Computed values

r²SCAN+rVV10 run on tetragonal KCaSb in P4/nmm, #129 finished: volume = 38.4 Å³ per atom
r²SCAN run on tetragonal Ca₂ScSi₂ in P4/mbm, #127 finished: density = 2.52 g/cm³, energy above competing phases = 131 meV/atom, cohesive energy = 4.05 eV/atom, states at Fermi level = 0.04 per eV per atom
r²SCAN run on orthorhombic Gd(CN₂)F in Cmcm, #63 finished: largest atomic moment = 6.88 μB, magnetisation = 0.00 T, lead of parallel spins over the best other order = -1 meV per magnetic atom
PBEsol, Reuss's bound at 300 K run on KW2O6 in P4/mmm finished: Reuss bulk modulus at 300 K by PBEsol = 227.5 GPa
r²SCAN run on monoclinic ordered Mg₀.₂Zn₀.₈Ag in P2₁, #4 finished: calculated band gap = 0.00 eV
r²SCAN run on gamma-lithium iron dioxide in I4₁/amd, #141 finished: density = 4.43 g/cm³, cohesive energy = 4.89 eV/atom [measured: LiFeO2 (cubic, Fm-3m): density 4.368 g/cm³ (single crystal)]
GGA-PBEsol run on monoclinic Na₂MgSiS₄ in Pc, #7 finished: net moment = 0.00 μB per atom
PET-OMAD run on CdIn2S4 in I-4 finished: rise of pressure for each kelvin at fixed volume and 300 K by a learned potential = 0.61 MPa/K
r²SCAN run on SrGaAlO4 in P21 finished: hole mass in the heaviest direction = 24.67 mₑ, holes' distance to the next band at their edge = 0.08 eV, electrons' least distance to the next band, among the states near their edge = 2.03 eV, holes' least distance to the next band, among the states near their edge = 0.00 eV, distance from the electrons' edge to the other spin's = 0.00 eV, distance from the holes' edge to the other spin's = 0.00 eV
r²SCAN+rVV10 run on orthorhombic thallium(I) tellurite in Pna2₁, #33 finished: volume = 19.8 Å³ per atom [measured: Tl2TeO3 (Pban): volume 20.17 Å³/atom (298 K, diffraction)]
r²SCAN run on BaAg2GeSi in I4mm finished: volume = 22.4 Å³ per atom
r²SCAN run on InNb2CS2 in P-3m1 finished: spin polarisation of the current, negative for the minority spin = 0.0 %, lowest plasma frequency of any direction = 1.20 eV, highest plasma frequency of any direction = 5.97 eV, resistivity times mean free path = 16.1 10⁻¹⁶ Ω m², resistivity times mean free path, along the best axis = 11.2 10⁻¹⁶ Ω m², resistivity times mean free path, along the worst axis = 132.0 10⁻¹⁶ Ω m²
HSE run on RbLiGe2I6 in R3 finished: calculated band gap = 2.76 eV
r²SCAN run on tetragonal BaPdF₄ in I4/mcm, #140 finished: calculated band gap = 1.89 eV
r²SCAN run on cubic ScNiSn in F4̄3m, #216 finished: density = 6.40 g/cm³, energy above competing phases = -19 meV/atom, cohesive energy = 4.63 eV/atom, states at Fermi level = 1.05 per eV per atom
r²SCAN+rVV10 run on trigonal Ca₂SnSbI₅ in P3m1, #156 finished: net moment = 0.00 μB per atom